Simulation summary

Sn3GeO4 (Cm), at 4 GPa
functional: rev-vdW-DF2
directional harmonic mean hole mass ⟨1/m_h*⟩⁻¹: 1.003 m0

Mg4 O8 Si1 Sn1 (F-43m, no. 216), (001) biaxial strain, ε = +3%
functional: GGA-PBE
remark: doubtful
directional harmonic mean hole mass ⟨1/m_h*⟩⁻¹: 3.213 m0

klockmannite CuSe (P63/mmc)
functional: PBE+D3(BJ)
V/N: 19.7 Å3/atom
lab value: volume = 19.31 Å³/atom (diffraction)

Ag3 Au1 Cu2 Sn2 (Amm2, no. 38), pressure: 20 GPa
functional: LAK
D(E) averaged from about 0.2 eV below to about 0.2 eV above E_F: 0.241 states/eV per atom

As1 Ti1 (P63/mmc, no. 194)
functional: GGA-PBE
D(E) averaged from about 0.2 eV below to about 0.2 eV above E_F: 0.470 states/eV per atom

Cd2Hg2S3Se (P3m1), +2% biaxial strain in the (10-10) plane
functional: Stillinger-Weber (force field)
remark: without LO-TO splitting
highest phonon wavenumber at q = 0 (without LO–TO splitting): 362 1/cm

Fe1 Mn2 Ni1 (P2/m, no. 10), (001) biaxial strain, ε = +0.8%
functional: CHGNet 0.3.0 (machine-learned potential)
strain energy: 1.341 meV per atom
average in-plane stress (tensile positive): 2.528 GPa

C6 Nb1 Ta2 W3 (Cm, no. 8)
functional: WC
D(E) averaged from about 0.4 eV below to about 0.4 eV above E_F: 0.497 states/eV per atom